Simulation summary

Compound & Symmetry & System & Theory & Volume per atom [A^3/atom] & expt. \\
\hline
In$_3$Al$_3$P$_2$Sb$_4$ & P3m1 & - & PET-MAD-S 1.6 (machine-learned potential) & 28.9 & - \\
LaYPd$_4$Al$_2$ & P$\bar{6}$m2 & - & DFT (PBEsol) & 19.2 & - \\
Sc$_3$AlN$_4$ & R$\bar{3}$m & - & PET-MAD-S 1.6 (machine-learned potential) & 10.5 & - \\
MgRuGa & Pmmm & biaxial ε$_∥$ = +0.8%, (100) plane & r2SCAN+rVV10 & 18.1 & - \\
InGa$_3$P$_2$Sb$_2$ & P$\bar{4}$m2 & biaxial ε$_∥$ = -1%, (001) plane & PET-MAD-S 1.6 (machine-learned potential) & 25.5 & - \\
Zr$_2$SiGeO$_8$ & I$\bar{4}$m2 & biaxial ε$_∥$ = +1%, (110) plane & rigid-ion Morse (force field) & 11.5 & - \\
Zn$_2$Cd$_2$STe$_3$ & C2 & - & DFT (PBEsol) & 28.3 & - \\
Al$_4$NPAs$_2$ & P$\bar{4}$2m & biaxial ε$_∥$ = -1%, (001) plane & PET-MAD-S 1.6 (machine-learned potential) & 18.2 & - \\
Al$_3$P$_2$As & Pmn2$_1$ & - & DFT (PBEsol) & 21.2 & - \\
LuCuO$_2$ & R$\bar{3}$m & biaxial ε$_∥$ = +2%, (10$\bar{1}$0) plane & r2SCAN meta-GGA & 14.8 & - \\
TiCoSi & P$\bar{6}$2m & - & HSE06 hybrid DFT & 12.5 & - \\
LaAg$_2$Si$_2$ & Fmmm & - & r2SCAN+SOC & 19.8 & LaAg2Si2 (I4/mmm): volume 19.63 Å³/atom (diffraction) \\
MgZrAuAg & F$\bar{4}$3m & - & SevenNet-0 (machine-learned potential) & 19.1 & - \\
Cu$_2$Sn & Fm$\bar{3}$m & - & DFT (PBEsol) & 17.6 & - \\
zinc-blende MgSe & F-43m & +2% biaxial strain in the (110) plane & r2SCAN meta-GGA & 26.8 & - \\
ZB indium monophosphide & - & - & DFT (PBEsol) & 25.4 & volume 25.27 Å³/atom (diffraction) \\
CaNi$_3$ZnAl & P2/m & uniaxial [100] strain of -0.5% & PET-OMat-S (machine-learned potential) & 15.0 & - \\
Sc$_2$NiPd & P4/mmm & - & r2SCAN meta-GGA & 16.7 & - \\
hexagonal cadmium(II) selenide & - & biaxial ε$_∥$ = -0.5%, (0001) plane & Stillinger-Weber (force field) & 27.5 & unstrained CdSe (P63mc): volume 28.05 Å³/atom (diffraction) \\
Al$_5$N$_4$Sb & R3m & - & r2SCAN meta-GGA & 13.5 & - \\
Be$_2$Zn$_3$CdSe$_3$STe$_2$ & P1 & - & PET-MAD-S 1.6+D3(BJ) (machine-learned potential) & 22.4 & - \\
distrontium stannate (Sr$_2$SnO$_4$) & P2$_1$/m & - & revPBE0 & 18.5 & - \\
Pb2HgSSe2 & P3m1 & - & DFT (PBEsol) & 33.4 & - \\
NaGaSSe & I2$_1$2$_1$2$_1$ & - & SevenNet-0 (machine-learned potential) & 25.2 & - \\